First-principles data

When CsPbBr3 (cesium lead bromide) in R-3c (+3% biaxial strain in (0001), no Poisson relaxation) is calculated with DFT-PBEsol, the strain energy is 10.84 meV atom⁻¹ and the mean biaxial stress (tension positive) is 1.355 GPa.
We ran WC on RhCu3 in Pmm2 and found that its calculated band-gap energy is 0.00 eV.
When AlN (aluminum nitride) in R3m is calculated with DFT-HSE06, the calculated direct gap E_g,dir is 5.562 eV. Measurements on AlN (F-43m) find a smallest direct gap of 5.93 eV (film, spectroscopic ellipsometry).
When BeZn3SeTe2S in Pmm2 is calculated with DFT-HSE06, the formation enthalpy is -0.71 eV/atom.